{"formula": "TaW3S7Te", "sg": "P3m1", "case": "Cl-on-S substitution (site 3 of 7), substituted fraction x = 1/28", "xc": "HSE06+D3(BJ)", "remark": "doubtful: the cells may differ in a second way, such as a distortion that only some of them made, so their differences needn't come from the stated change", "electronic density of states near the Fermi level (within about 0.4 eV) [states/eV per atom]": 0.165}
{"formula": "V4Pd", "sg": "Fmmm", "xc": "PET-OMat-S (machine-learned potential)", "formation energy [eV/atom]": -0.09}
{"formula": "MgTi(101) surface", "sg": "P4/nmm", "case": "8.2 Å thick layer", "xc": "SCAN+rVV10", "WF [eV]": 3.67}
{"formula": "copper(II) tantalate (CuTa2O6)", "sg": "P-1", "case": "(100) facet, 7.3 Å thick layer", "xc": "LDA+U", "remark": "not the ground state", "highest spin moment of any atom [μB]": 0.654}
{"formula": "RhPdNiAl(110) surface", "sg": "F-43m", "case": "8.4 Å thick layer", "xc": "DFT (r2SCAN)", "total magnetic moment per atom [Bohr magnetons per atom]": 0.29}
{"formula": "Fe2Ge", "case": "(110) slab, with a thickness of about 11 Å", "xc": "DFT-PBEsol", "electronic density of states near the Fermi level (within about 0.2 eV) [states/eV per atom]": 0.732, "spin polarization P close to the Fermi level [%]": -33.34, "highest spin moment of any atom [μB]": 2.382}
{"formula": "corundum-type Ti2O3", "sg": "R-3c", "case": "H substituting for O, 4.17% H", "xc": "DFT (r2SCAN)", "remark": "doubtful: the average over energy may be far from the value at the Fermi level itself, and can even change the other way", "electronic density of states near the Fermi level (within about 0.4 eV) [states/eV per atom]": 0.453}
{"formula": "Fe4RhPt", "sg": "F-43m", "xc": "PBEsol+DMFT", "largest long-lived d-shell local moment in the paramagnetic state [μB]": 2.047, "maximum instantaneous local moment of a d shell [μB]": 2.501}
{"formula": "Mn2Co3Al", "sg": "Cmmm", "xc": "hybrid DFT (HSE06)", "electronic density of states near the Fermi level (within about 0.2 eV) [states/eV per atom]": 0.508, "spin polarization P close to the Fermi level [%]": -41.42, "highest spin moment of any atom [μB]": 3.453}
{"formula": "Ga6PSb5", "sg": "Pmm2", "case": "neutral P interstitial, 24-atom simulation cell, with respect to the elemental phases", "xc": "DFT (r2SCAN)", "ΔE_f [eV]": 1.86}
{"formula": "La4Au3Cu", "sg": "Pmm2", "xc": "BEEF-vdW", "electronic density of states near the Fermi level (within about 0.4 eV) [states/eV per atom]": 0.993}
{"formula": "cubic cerium dioxide(111) surface", "case": "9.3 Å thick layer", "measured": "bulk CeO2 (fluorite, Fm-3m): smallest direct gap = 3.37 eV (powder, diffuse reflectance)", "xc": "HSEsol", "calculated minimum direct band gap [eV]": 3.658}
{"formula": "Mg2CdHgTe4(11-20) surface", "sg": "P3m1", "case": "11.4 Å thick layer", "xc": "DFT (r2SCAN)", "electron affinity χ [eV]": 3.81}
{"formula": "CsRbLa2O4", "sg": "P-6m2", "case": "neutral vacancy on the Cs sublattice, 32-atom host supercell", "xc": "DD-r2SCANH", "calculated energy gap between occupied and unoccupied states [eV]": 0.000, "net μ_spin per cell [μB]": 1, "highest spin moment of any atom [μB]": 0.085}
{"formula": "MgTa2Pd9", "sg": "P4/mmm", "case": "neutral vacancy on the Ta sublattice, 24-atom simulation cell, with respect to the elemental phases", "xc": "MS-PBEl", "remark": "doubtful: it includes the strain energy of another functional's geometry", "ΔE_f [eV]": 3.24}
{"formula": "In3GaAl2Sb6", "sg": "P2", "case": "Tl-on-Al substitution, substituted fraction x = 1/4", "xc": "hybrid DFT (HSE06)", "substitution energy E_sub [eV]": 0.76}
{"formula": "IrPt", "sg": "I41/amd", "case": "(001) surface, 15.5 Å film", "xc": "DFT (LDA)", "electronic density of states near the Fermi level (within about 0.2 eV) [states/eV per atom]": 1.260}
{"formula": "Ca2HgBr6", "sg": "C2/m", "case": "sheet, 4 layers", "xc": "HSE12s+SOC", "electron affinity χ [eV]": 4.74}
{"formula": "PaP2", "sg": "P4/nmm", "case": "Y substituting for Pa, 1 in 8", "xc": "DFT (r2SCAN)", "substitution energy E_sub [eV]": -0.16}
{"formula": "Pt3NiAl5", "sg": "P3m1", "case": "Ga-on-Al substitution (site 4 of 5), substituted fraction x = 1/20", "xc": "PET-OMat-S (machine-learned potential)", "substitution energy E_sub [eV]": 0.51}
{"formula": "FeZn2", "sg": "I41/amd", "xc": "MACE-MPA-0 (machine-learned potential)", "remark": "without LO-TO splitting", "highest phonon wavenumber at q = 0 (without LO–TO splitting) [cm-1]": 217}
{"formula": "Sr3CaZr4N8", "sg": "C2/m", "xc": "DFT-PBEsol", "calculated band gap [eV]": 0.00}
{"formula": "TaNbPd(100) surface", "sg": "P4/nmm", "case": "6.5 Å thick layer", "xc": "MACE-MPA-0 (machine-learned potential)", "surface energy γ [J m⁻²]": 2.38}
{"formula": "LaYRuCu(110) surface", "sg": "F-43m", "case": "9.8 Å thick layer", "xc": "hybrid DFT (HSE06)", "remark": "doubtful", "electronic density of states near the Fermi level (within about 0.2 eV) [states/eV per atom]": 0.595}
{"formula": "Al2TeSe4", "sg": "I4/m", "xc": "PBEsol+D3(BJ)", "VRH shear modulus G [GPa]": 28.21, "aggregate Young's modulus Y (VRH) [GPa]": 67.37, "C11 [GPa]": 76.36, "C12 [GPa]": 9.00, "C13 [GPa]": 14.90, "C33 [GPa]": 104.9}
{"formula": "Pb4S3Se", "sg": "Pmmm", "xc": "GW (G0W0@r2SCAN)", "calculated width of the largest electronic gap close to E_F [eV]": 0.647, "calculated energy gap between occupied and unoccupied states [eV]": 0.647}
{"formula": "RhIn2", "case": "(10-10) slab, ca. 13 Å thick, outermost indium exchanged for gallium", "xc": "hybrid DFT (HSE06)", "WF [eV]": 4.38}
{"formula": "Cd3ZnSSe3", "sg": "Pm", "case": "neutral vacancy on the Se sublattice (site 3 of 3), 32-atom simulation cell, with respect to the elemental phases", "xc": "optB88-vdW", "remark": "doubtful: it includes the strain energy of another functional's geometry", "ΔE_f [eV]": 1.65}
{"formula": "MgY3Sc3Se8", "sg": "R-3m", "case": "neutral Sc vacancy, 30-atom cell, from the pure elements", "xc": "DFT (r2SCAN)", "ΔE_f [eV]": 1.39}
{"formula": "SrCa4S5", "sg": "C2/m", "case": "neutral interstitial Li, 30-atom host supercell", "xc": "DFT (r2SCAN)", "largest displacement magnitude among host-lattice atoms [Å]": 0.257}
{"formula": "RuPd7", "sg": "Fm-3m", "xc": "vdW-DF-C09", "electronic density of states near the Fermi level (within about 0.4 eV) [states/eV per atom]": 1.643}
{"formula": "K2PdS2", "case": "(100) film, about 9 Å thick, with Na for the outermost K", "xc": "DFT (r2SCAN)", "WF [eV]": 3.32}